Calculated properties

We ran GW (G0W0 from r²SCAN) on LuYO2(O2) (Cm) and found that its calculated band gap is 6.60 eV.
We ran GW (G0W0 from r²SCAN) on orthorhombic copper zinc germanium sulfide and found that its calculated band gap is 1.78 eV. As measured, it has a band gap of 2.07 eV (wurtz-stannite, indirect, E parallel to a, extrapolated to 0 K, polarised optical absorption).
We ran HSE on La5B3O13 (P6_3/m) and found that its calculated band gap is 0.15 eV.
We ran GW (G0W0 from HSE06) on CuIn3As2Te2 (P-4m2) and found that its calculated band gap is 0.64 eV.
We ran G0W0 from HSE06 on rock salt silver bromide (Fm-3m) (geometry: r2SCAN) and found that its calculated band gap is 2.91 eV. As measured, AgBr (Fm-3m) has a band gap of 2.5 eV (powder, UV-vis diffuse reflectance).
When C13H5Cl4N2S (P-1) is calculated with HSE, the calculated band gap is 1.50 eV.
When AgHg2GaS4 (silver mercury gallium sulfide) (I-42m) is calculated with GW (G0W0 from r²SCAN), the calculated band gap is 1.29 eV.
When CaYO2(O2) (Cm) is calculated with GW (G0W0 from r²SCAN), the calculated band gap is 2.38 eV.
When the Ba-Ca-Ag compound Ba4CaAg (P4/mmm) is calculated with r²SCAN, the calculated band gap is 0.00 eV.
When dicalcium ruthenate (Cmce) is calculated with HSE, the calculated band gap is 0.13 eV.
When P3Te2O12 (R-3) is calculated with HSE, the calculated band gap is 1.32 eV.
When Na2AmS3 (C2/m) is calculated with HSE, the calculated band gap is 0.42 eV.